DFT results

DFT (PBEsol) predicts that B₂AsSb (P4̄m2) ((001) plane strained biaxially by -2.25%, remaining dimensions unchanged) has a calculated energy band gap of 0.5 eV. DFT (PBEsol) predicts that PdAl (P2₁3) has a λ of 0.201 and an average distance an electron travels between collisions at 300 K of 15.11 nm. DFT (PBEsol) predicts that β-HgS (F-43m) has a V/N of 26 Å^3/atom. As measured, it has a volume of 25.05 Å³/atom (diffraction). r2SCAN+rVV10 predicts that W₂PtAl₅ (P4/mmm) has an electronic DOS in a window of about ±0.2 eV centered on the Fermi energy of 0.513 states/eV per atom.